Simulation summary

the gold copper germanide AuCu3Ge4 (P2/m, No. 10) (-3% [100] uniaxial strain) was studied in PBEsol, where its mean atomic volume equals 15.9 Å³ per atom.
TaAl5 (P6322) was studied in RPBE, where its mean atomic volume equals 16.7 Å³ per atom.
Within SevenNet-0 (machine-learned potential), Cd2SeS (P-4m2) is found to have a mean atomic volume of 28.1 Å³ per atom.
intermetallic TiCu (Amm2, No. 38) (-2% [100] uniaxial strain) was studied in LDA, where its mean atomic volume equals 13.4 Å³ per atom. Experiment gives unstrained TiCu (P4/mmm) a volume of 14.08 Å³/atom (diffraction).
Within PBE+U, the lithium lanthanum chromium oxide LiLaCrO4 (P4/nmm, No. 129) is found to have a mean atomic volume of 12.0 Å³ per atom.
Within PBE, ordered ZnS0.5Te0.5 (P-4m2, No. 115) is found to have a mean atomic volume of 24.6 Å³ per atom.
Within PBEsol, the yttrium scandium gallium nitride YSc2GaN4 (P1, No. 1) is found to have a mean atomic volume of 11.8 Å³ per atom.
hexagonal WO3 (P6/mmm) (-3% biaxial strain in the (10-10) plane) was studied in SevenNet-0 (machine-learned potential), where its mean atomic volume equals 14.9 Å³ per atom. When unstrained WO3 (P6/mmm) is measured, the volume is 14.99 Å³/atom (diffraction).
Within r²SCAN, the scandium gallium oxide ScGa3O6 (Cm, No. 8) (+3% (001) biaxial strain) is found to have a mean atomic volume of 11.1 Å³ per atom.
ZrTi2N3 (P-3m1) was studied in PBEsol, where its mean atomic volume equals 10.1 Å³ per atom.
α-Sr2CrO4 (I4/mmm) (at 6 GPa) was studied in PBEsol, where its mean atomic volume equals 12.2 Å³ per atom. In the lab, Sr2CrO4 (Pna21) at ambient pressure shows a volume of 14.80 Å³/atom (diffraction).
Within PBE, HfO2 (P42/nmc) (at 5 GPa) is found to have a mean atomic volume of 10.9 Å³ per atom. Measurements on HfO2 (P21/c) at ambient pressure find a volume of 11.53 Å³/atom (diffraction).
Within MACE-MPA-0 (machine-learned potential), Fe2PdNi (P4/mmm) is found to have a mean atomic volume of 12.7 Å³ per atom.
Within r2SCAN+D3(BJ)-ATM, Ti8C5 (R-3m) (+0.5% biaxial strain in the (11-20) plane) is found to have a mean atomic volume of 12.3 Å³ per atom.
intermetallic Ni3Ag3Sn2 (Pm, No. 6) was studied in PBEsol, where its mean atomic volume equals 15.4 Å³ per atom.
intermetallic NiAl3 (R-3m, No. 166) was studied in CHGNet 0.3.0 (machine-learned potential), where its mean atomic volume equals 14.4 Å³ per atom.
the yttrium tantalum oxide YTaO4 (Cmmm, No. 65) was studied in SevenNet-0 (machine-learned potential), where its mean atomic volume equals 13.7 Å³ per atom. In the lab, YTaO4 (P2/c) shows a volume of 12.21 Å³/atom (diffraction).
Cs2Hg2Sb2SeS5 (Cm) was studied in LDA, where its mean atomic volume equals 28.0 Å³ per atom.
Within PBEsol, ordered Ge0.875Si0.125 (Cmm2, No. 35) (+1% (001) biaxial strain) is found to have a mean atomic volume of 22.9 Å³ per atom.
Within MACE-MPA-0 (machine-learned potential), chalcopyrite GaCuSe2 (+1% [110] uniaxial strain) is found to have a mean atomic volume of 22.8 Å³ per atom. Experimentally, unstrained GaCuSe2 (I-42d) has a volume of 21.76 Å³/atom (293 K, diffraction).
Within PBEsol, intermetallic In2Cu (Fm-3m, No. 225) is found to have a mean atomic volume of 20.5 Å³ per atom.
the lanthanum aluminum germanide LaAl2Ge2 (P-3m1, No. 164) (-1.5% (0001) biaxial strain) was studied in PBE, where its mean atomic volume equals 22.6 Å³ per atom. Measurements on unstrained LaAl2Ge2 (P-3m1) find a volume of 22.43 Å³/atom (diffraction).
β-ZnNi (Pm-3m, No. 221) was studied in PBEsol, where its mean atomic volume equals 11.4 Å³ per atom. Experiment gives ZnNi (Pm-3m) a volume of 12.30 Å³/atom (diffraction).
trirutile-type Ta2MgO6 (at 12 GPa) was studied in SevenNet-0 (machine-learned potential), where its mean atomic volume equals 11.0 Å³ per atom. When Ta2MgO6 (P42/mnm) at ambient pressure is measured, the volume is 11.38 Å³/atom (diffraction).
ScInPI (P4mm, No. 99) (at 1.5 GPa) was studied in optB88-vdW, where its mean atomic volume equals 28.9 Å³ per atom.
Within SCC-DFTB (tight binding), hexagonal diamond Si (P63/mmc) (-1.5% biaxial strain in the (0001) plane) is found to have a mean atomic volume of 19.9 Å³ per atom. In experiments on unstrained Si (Fd-3m), the volume is 20.02 Å³/atom (298 K, diffraction).
ordered AlP0.75As0.25 (Pmm2, No. 25) was studied in GFN1-xTB (tight binding), where its mean atomic volume equals 21.4 Å³ per atom.
Within PBEsol, Nb5CN4 (R-3m, No. 166) is found to have a mean atomic volume of 10.6 Å³ per atom.
Within PET-OMAD-S (machine-learned potential), the titanium platinum silicide TiPtSi2 (Pm, No. 6) is found to have a mean atomic volume of 15.1 Å³ per atom.
NiAs-type NbS was studied in PBEsol (remark: doubtful: the cell may not be fully relaxed), where its mean atomic volume equals 15.4 Å³ per atom. Experiment gives it a volume of 15.42 Å³/atom (diffraction).
Within r²SCAN, cubic TiCaO3 is found to have a mean atomic volume of 11.4 Å³ per atom. When TiCaO3 (Pnma) is measured, the volume is 11.18 Å³/atom (298 K, diffraction).
Within PBEsol, Pb2Cs2ClBr5 (Fmm2, No. 42) (-1.6% (010) biaxial strain) is found to have a mean atomic volume of 37.2 Å³ per atom.